First-principles data

DFT-LDA predicts that HgCdSTe (R3m) (on the lattice of HgZnSTe) has a calculated energy gap of 0.0 eV. DFT (PBE) gives ordered Cd0.5Zn0.5S (P3m1) a G_VRH of 22.65 GPa, an aggregate Young's modulus Y (VRH) of 60.22 GPa, a stiffness matrix element C11 of 87.00 GPa, a stiffness matrix element C12 of 44.29 GPa and a stiffness matrix element C13 of 38.83 GPa. DFT (PBEsol) predicts that YAlSi (Cmcm) has a calculated energy gap of 0.0 eV. DFT-LDA predicts that Sc3AlN4 (R-3m) (-1% uniaxial strain along [11-20]) (remark: doubtful: the gap is so narrow that the bands may be crossed or inverted) has a calculated energy gap of 0.1 eV. DFT (PBE) predicts that Li4PbSe2I2 (P4/mmm) (+3.6% uniaxial strain along [100]) (remark: doubtful) has a direction-averaged optical dielectric constant of 5.637 and a directionally averaged long-wavelength refractive index of 2.374. DFT (PBEsol) predicts that Zn3InAlO6 (R3m) (-0.5% biaxial strain in the (0001) plane) has a calculated minimum vertical band gap of 1.335 eV. DFT (PBEsol) predicts that bcc Fe has a stiffness matrix element C12 of 169.6 GPa, a stiffness matrix element C44 of 131.7 GPa, a maximum local spin moment of 2.124 μ_B, a Poisson's ratio (Hill) of 0.294, a polycrystalline longitudinal elastic wave velocity v_l of 6.513 km/s and an isotropic aggregate V_S of 3.518 km/s. Experimentally, it has a C12 of 141 GPa (α, single crystal), a C44 of 116 GPa (bcc, 250 K), an ordered moment of 2.2 μB (for Fe, by neutron scattering), a Poisson's ratio of 0.29 (α, 298 K), a longitudinal speed of sound of 5.85 km/s (polycrystal, 293 K) and a transverse speed of sound of 3.25 km/s (bcc, 298 K). DFT (PBE) predicts that Li2SnPbI6 (P4/mmm) has a calculated energy gap of 0.6 eV.